Simulation summary

Compound, Space group, System, Theory, Remark, Result, observed
Tm2O2Se, P-3m1, -, PBEsol+SOC, -, N(E) within ~0.2 eV of EF 2.872 states/eV per atom; maximum local spin moment 1.535 μ_B; largest absolute orbital contribution to an atom's magnetic moment 2.560 μ_B, -
CsMnBr3, P63/mmc, -, PBEsol+U, not the ground state, maximum local spin moment 4.639 μ_B, "ordered moment 3.3 μB (for Mn, neutron diffraction)"
MgCd4S4Te, I-4m2, -, DFT-HSE06, -, computed Eg 1.54 eV, -
SrAu2GaAl, I-4m2, -, DFT-PBEsol, -, N(E) within ~0.2 eV of EF 0.486 states/eV per atom; Voigt–Reuss–Hill shear modulus 24.44 GPa; Hill-averaged Young's modulus 66.56 GPa; elastic tensor component C11 108.2 GPa; elastic tensor component C12 55.34 GPa; elastic tensor component C13 72.39 GPa, -
hexagonal close-packed Ru, -, -, GFN1-xTB (tight binding), -, minimum optical phonon frequency ω_min at the Γ point (imaginary modes negative) 157.6 1/cm, -
IrSbSe, P21/c, -, DFT-r2SCAN, -, average electron effective mass 0.62 m₀, -
Ba2ZnB2O6, R-3m, -, MACE-MPA-0+D3(BJ) (machine-learned potential), -, minimum optical phonon frequency ω_min at the Γ point (imaginary modes negative) 36.32 1/cm, -
Nb2Ti3Mo4, P-3m1, -, MACE-MPA-0 (machine-learned potential), without LO-TO splitting, highest Γ-point phonon frequency 248 1/cm, -
Cu7Ag, Fm-3m, -, GFN1-xTB (tight binding), -, bulk modulus 82 GPa, -
HfSiC2, P63mc, -, DFT-PBEsol, -, direction-averaged hole mass mh (harmonic mean) 0.381 m₀, -
NbAs, I41md, -, HSE03, -, cell volume per atom 17.3 Å^3/atom, volume 17.39 Å³/atom (diffraction)
CaYSe2, R-3m, ε_biax = +4.5% in the (0001) plane, DFT-HSE06, -, computed Eg 0.00 eV, -